Calculated properties

formula, space group, functional, bulk modulus B [GPa], expt.
AgSbTe3, R-3m, r2SCAN+D4, 54, -
CrTaO4 (chromium tantalum oxide), P2/m, r2SCAN+U, 166, "CrTaO4 (alloy, P42/mnm): bulk modulus 181 GPa"
Al2PS, P4/mmm, DFT-r2SCAN, 100, -
intermetallic Co25Ni4, I-43m, DFT-r2SCAN, 213, -
Li2Be5P4 (lithium beryllium phosphide), P-42m, r2SCAN+rVV10, 78, -
KNaGa2Bi2Sb6, Pmn2_1, r2SCAN+rVV10, 26, -
Zr2Co2SnTe (zirconium cobalt tin telluride), P-4m2, r2SCAN+rVV10, 145, -
MgAl2As2Se, Pmn2_1, r2SCAN+rVV10, 67, -
Ga2SiS, R3m, DFT-r2SCAN, 66, -
CdAl2S4 (cadmium aluminum sulfide), Imma, DFT-r2SCAN, 37, "CdAl2S4 (tetragonal, I-4): bulk modulus 44.6 GPa"
InSi2P, P2_1, r2SCAN+rVV10, 80, -
TlIr3Sb2Te6, C2/m, DFT-r2SCAN, 58, -
LiBaAsSe3, P-3, r2SCAN+D3, 32, -
Hf2O3, P-4m2, DFT-r2SCAN, 260, -
Li2BeSiO4, I-4, DFT-r2SCAN, 118, -
Cs3GaO3, P21/c, DFT-r2SCAN, 29, -
Ti3GeC2, P63/mmc, DFT-r2SCAN, 188, bulk modulus 179 GPa (anvil cell compression)
LiHgPS4, I-4, r2SCAN+rVV10, 35, -
Y4ZnS3, I4/mmm, DFT-r2SCAN, 84, -
Zr3S2 (zirconium sulfide), P6_3/mmc, DFT-r2SCAN, 132, -
Na2Sn2O3 (sodium tin oxide), I2_13, DFT-r2SCAN, 33, -
Sc2PdB3C3Bi, P-6, DFT-r2SCAN, 113, -
Y8Pt8O27 (yttrium platinum oxide), Pmm2, DFT-r2SCAN, 201, -
K12MoO6 (potassium molybdenum oxide), R-3, DFT-r2SCAN, 5, -